Formula, Space group, Case, Functional, Remark, Volume [Å³/atom], experimental value
monoclinic potassium tetratitanate, C2/m, -, PBEsol, -, 13.2, -
NbMn8Fe3, P3m1, -, SevenNet-l3i5 (machine-learned potential), -, 11.8, -
trigonal SnMoS2Te2, P-3m1, -, r²SCAN+rVV10, doubtful: the cell's symmetry or starting geometry may have kept it from a lower structure, 23.5, -
hexagonal Hf2CAs, P63/mmc, +2% (0001) biaxial strain, HISS, -, 16.1, -
monoclinic intermetallic In4Pd6SnPb, C2/m, -, r²SCAN, -, 18.2, -
monoclinic tin tantalum oxide Sn2Ta2O7, C2/m, +2% (001) biaxial strain, r²SCAN, -, 14.3, unstrained Sn2Ta2O7 (Fd-3m): volume = 13.08 Å³/atom (diffraction)
Ti7W5, Cmmm, +1.5% biaxial strain in the (001) plane, EAM (force field), -, 17.0, -
rhombohedral copper germanide Cu5Ge, R32, -, HSE06, -, 12.4, -
monoclinic Ga3AlTe3Se, Cm, +1% (001) biaxial strain, MACE-MPA-0+D3(BJ) (machine-learned potential), -, 28.3, -
orthorhombic potassium manganese sulfide K2MnS2, Ibam, -, MACE-MPA-0+D3(BJ) (machine-learned potential), -, 26.8, volume = 27.06 Å³/atom (diffraction)
tetragonal cadmium diarsenide, I4122, +1% (110) biaxial strain, mBEEF, -, 26.1, -
monoclinic magnesium lead iodide MgPb2I6, C2/m, -, r²SCAN+rVV10, -, 40.2, -
SbAsTe3, Pm, Pm order with 67% unlike pairs, r²SCAN, -, 33.4, -
rhombohedral bismuth lanthanum indium oxide Bi2LaInO6, R3, -, vdW-DF3-opt2, -, 15.8, -
rhombohedral intermetallic Cu6Ga, R-3m, -, r²SCAN+SOC, -, 11.9, -
cubic potassium metaniobate, Pm-3m, external pressure of 8 GPa, PBEsol, -, 12.2, KNbO3 (P4mm) at ambient pressure: volume = 12.98 Å³/atom (diffraction)
rhombohedral ZnSb2Te, R3m, -, r²SCAN+D3(BJ), -, 30.8, -
orthorhombic Na2FeC5N6H4O3, Pnnm, -2% (001) biaxial strain, PET-MAD-S 1.6 (machine-learned potential), -, 12.9, "unstrained Na2FeC5N6H4O3 (Pnnm): volume = 13.47 Å³/atom (100 K, diffraction)"
rhombohedral intermetallic Ru7Co, R-3m, -, PBEsol, -, 13.4, -
orthorhombic Mn4Sr2Si3Ge, Amm2, external pressure of 2 GPa, PBEsol, -, 16.8, -
monoclinic barium palladium telluride BaPd2Te4, P21/m, -, HSE06, -, 31.7, -
tetragonal rubidium scandium bismuth sulfide Rb2Sc2Bi2S, I4/mmm, -, optPBE-vdW, -, 33.6, -
triclinic C4H6N4O3S2, P-1, external pressure of 4 GPa, r²SCAN+D3(BJ), -, 9.0, "C4H6N4O3S2 (P-1) at ambient pressure: volume = 10.81 Å³/atom (100 K, diffraction)"
rhombohedral Ni5PdTe6Se2, R3m, +2% (0001) biaxial strain, PBEsol, -, 20.9, -
C7H3ClN2O2, P-1, +0.8% uniaxial strain along [010], HSE06+D3, -, 12.7, "unstrained C7H3ClN2O2 (P-1): volume = 12.91 Å³/atom (294 K, diffraction)"
tetragonal intermetallic Hf2Sn, I4/mcm, -, r²SCAN, -, 22.0, -
orthorhombic chromium diarsenide, Pnn2, external pressure of 5 GPa, MACE-MPA-0+D3(BJ) (machine-learned potential), doubtful: it relaxed to a cell whose proportions differ from the given one's by over 8%, 15.7, -
Zr4HfSiN2, P-6m2, -, SevenNet-0 (machine-learned potential), -, 17.1, -
rhombohedral AgLi2AsI6, R-3, -, r²SCAN, -, 32.0, -
Nb3AlN2, P63/mmc, -2% biaxial strain in the (0001) plane, SevenNet-0 (machine-learned potential), -, 13.2, -
trigonal GePb11, P31m, -, PBEsol, -, 39.3, -
monoclinic intermetallic Hf2Co3Ni4, C2/m, -, PBEsol, -, 12.2, -